First-principles data

Within GFN1-xTB (tight binding), SnGeSi4N8 (space group Pm) (-1.5% uniaxial strain along [001]) is found to have a computed bandgap of 1.7 eV.
Within GGA-PBE, NaBiTeSe (space group P3m1) (P3m1 order with 67% unlike pairs) is found to have an energy difference ΔE with respect to the P3m1 arrangement having 33% dissimilar-atom pairs of -19.00 meV per atom.
LaSiGeTaO8 (space group I-4m2) (+1.5% biaxial strain in the (100) plane, other dimensions held) was studied in GGA-PBEsol, where its direction-averaged in-plane stress σip (positive for tension) equals 6.949 GPa.
face-centered cubic Ta was studied in rSCAN, where its cell volume per atom equals 19 Å³ per atom. When Ta (P-421m) is measured, the volume is 18.41 Å³/atom (diffraction).
ordered Hf0.25Ti0.75N (space group Pm-3m) was studied in HSE, where its computed bandgap equals 0.0 eV.
EuPdPb (space group Pnma) was studied in PBE+U, where its largest atomic spin magnetic moment equals 6.750 Bohr magnetons.
SbTe (space group P63/mmc) (started as NiAs type) was studied in PET-OMAD-S (machine-learned potential), where its total energy with respect to the P-3m1 structure equals 180.2 meV per atom.
ordered Ga0.75Al0.25P0.5As0.5 (space group P3m1) was studied in WC, where its computed bandgap equals 1.0 eV.
Within TPSS, MoNi3Ge2Si2 (space group Pm) is found to have a mean density of states in a window of roughly ±0.2 eV centred on EF of 0.515 states/eV per atom.
PbHgSSe (space group Pmm2) was studied in GGA-PBEsol, where its mean density of states in a window of roughly ±0.2 eV centred on EF equals 0.192 states/eV per atom and its Fermi velocity averaged over the Fermi surface equals 6.445 10⁵ m/s.
Within GGA-PBE, ordered Ge0.2Si0.8 (space group Imma) is found to have a mh* (harmonic average over directions) of 0.192 m_0.
ordered In0.75Al0.25P0.5Sb0.5 (space group R3m) (-1% uniaxial strain along [11-20]) was studied in GGA-PBEsol, where its lattice parameter a equals 4.307 angstrom, its unit-cell parameter c equals 42.68 angstrom, its mass density equals 4.955 g/cm³, its average nearest-neighbour interatomic distance equals 2.605 angstrom, its shortest Sb nearest-neighbour distance equals 2.668 angstrom and its longest center-to-vertex distance in the Sb coordination polyhedron equals 2.783 angstrom.
RbTlO (space group P4/nmm) was studied in GGA-PBE, where its computed bandgap equals 0.8 eV.
alpha-B (space group R-3m) (+3% uniaxial strain along [1-100]) was studied in GGA-PBEsol (remark: without LO-TO splitting), where its maximum zone-center phonon frequency (no LO-TO splitting) equals 1168 cm^-1.
Within r²SCAN, ScInGa2O6 (space group R3) (+1.5% biaxial strain in the (0001) plane) is found to have a strain component in the direction normal to (0001) of -1.310 %.
Within vdW-DF-C09, ZrWN (space group Cm) is found to have a formation enthalpy of -1.1 eV per atom.